First-principles data

[the bands' velocities (r2SCAN, with PBEsol's spin-orbit correction)] Sc3BiSb2 (space group P-3m1), spin-orbit: if heavy: Drude plasma frequency calculated with r2SCAN = 2.49 eV
[AMSET without the carriers' screening of phonons (r2SCAN's bands fitted to HSE06's, with spin-orbit coupling)] Cs2NaPd3IrTe6 (space group R-3m), temperature: 300, bands: hse06, carriers: holes, doping: 19: hole mobility at room temperature (AMSET) = 22 cm² V⁻¹ s⁻¹, hole drift mobility along the second-best axis at room temperature from AMSET = 25 cm² V⁻¹ s⁻¹, relative contribution of polar optical phonons to hole scattering in the pure crystal at room temperature = 87 %, inverse hole lifetime due to polar phonons in the impurity-free crystal at room temperature = 70.7 per ps, AMSET carrier mobility at a p-type doping level of 10¹⁹ cm⁻³ and T = 300 K = 16 cm² V⁻¹ s⁻¹, AMSET-predicted p-type electrical conductivity at a carrier density of 10¹⁹ cm⁻³ and T = 300 K = 26 S/cm
[DFT (r2SCAN)] Lu2Be2CoGaO8 (space group P2_1/c): V/N = 10 Å³/atom
[DFT (r2SCAN)] Hf3Ti2SnB8 (space group P-6m2): density = 9.10 g/cm3, ΔE vs. competing phases = 29 meV atom⁻¹, energy of cohesion = 6.77 eV/atom, density of states at the Fermi level = 0.13 per eV per atom
[HSE06 with spin-orbit coupling where it matters, averaged at 300 K, over all directions] rock-salt PbTe: average effective mass of holes with the HSE06 hybrid functional = 0.06 m_0; vs experiment: hole mass 0.14 m_e (halite, density-of-states)
[hybrid DFT (HSE06)] ZnB2O4 (space group I-4): calculated direct gap Eg^dir = 7.32 eV, density = 4.32 g/cm3, ΔE vs. competing phases = 50 meV atom⁻¹; vs experiment: ZnB2O4 (phase not stated): density 4.2 g/cm³ (single crystal)
[DFT (r2SCAN)] Pb3Th5O4 (space group P4/mmm): G = 25 GPa, E-modulus = 70 GPa
[phonons at Γ and the response to a field (r2SCAN)] Li2SrZr2N4 (space group R-3m), temperature: 300, bands: hse06, carriers: electrons, doping: 19: static permittivity entered in the AMSET transport calculation = 59.4, polar phonon effective energy ħω_eff = 70 meV
[hybrid DFT (HSE06)] Mg3HgPo4 (space group I-42m): calculated bandgap energy = 1.0 eV
[hybrid DFT (HSE06)] AlBN2 (space group I-42d): calculated direct gap Eg^dir = 4.12 eV, density = 3.46 g/cm3, ΔE vs. competing phases = 268 meV atom⁻¹
[SCAN] MgV2Pt3Ge3 (space group Imm2): heat of formation = -0.8 eV/atom
[DFT (PBEsol)] TaNbGeSi3 (space group P4mm): V/N = 15 Å³/atom
[r2SCAN+rVV10] Ba4InSb3O12 (space group I4_1/amd): magnetization M = 0.0 μ_B/atom
[DFT (r2SCAN)] Gd9Ti6NbO28 (space group Pm): lowest zone-center optical phonon frequency = 29 cm⁻¹
[DFT (r2SCAN)] Ga11O15N (space group P1): κph,a (300 K, r2SCAN BTE) = 13.88 W/m-K, b-axis κl at room temperature obtained by solving the BTE with the r²SCAN functional = 12.77 W/m-K, lattice thermal conductivity along the c axis at room temperature (BTE, r2SCAN) = 12.26 W/m-K, thermal-conductivity-weighted median phonon mean free path at room temperature from r2SCAN BTE calculations = 170.4 nm, Tr(κL)/3 of the isotopically pure material at room temperature (BTE, r2SCAN functional) = 13.02 W/m-K, 4-phonon to total scattering rate ratio for heat-carrying modes (phonon BTE, r2SCAN, 300 K) = 4.0 %
[r2SCAN+rVV10] SnBiAsS (space group R3m), (10-14) surface: γ_surf = 0.5 J/m²
[DFT (r2SCAN)] TiMo4N3 (space group Cmcm): calculated bandgap energy = 0.0 eV
[DFT (r2SCAN)] SiS2 (space group I-42d): G = 4 GPa, E-modulus = 10 GPa
[r2SCAN+rVV10] TlH2PO4 (space group P-1): V/N = 13 Å³/atom; vs experiment: volume 12.98 Å³/atom (180 K, diffraction)
[r2SCAN+rVV10] Cd3Zn5Br16(001) surface (space group C2): γ_surf = 0.2 J/m²
[r2SCAN+U] Cu5ZnTi4Ta4O24 (space group P222): bulk modulus K = 223 GPa
[DFT (r2SCAN)] Co2TiO6 (space group P2_1/c): G = 108 GPa, E-modulus = 284 GPa
[r2SCAN+rVV10] Mg2Zn3(Br3)2(OH)8 (space group P-1): density = 3.65 g/cm3, ΔE vs. competing phases = 57 meV atom⁻¹, energy of cohesion = 3.46 eV/atom
[hybrid DFT (HSE06)] Au2TeI6 (space group C2/c): hole Fermi surface complexity factor (HSE06) = 1.6, mh* in the lightest direction (HSE06) = 0.89 m_0, HSE06-calculated hole mass mh along the highest-mass direction = 6.67 m_0, HSE06 minimum direct VB1–VB2 splitting near the VBM = 0.11 eV, assured HSE06 complexity factor for holes = 1.6, assured hole density-of-states effective mass (HSE06) = 2.54 m_0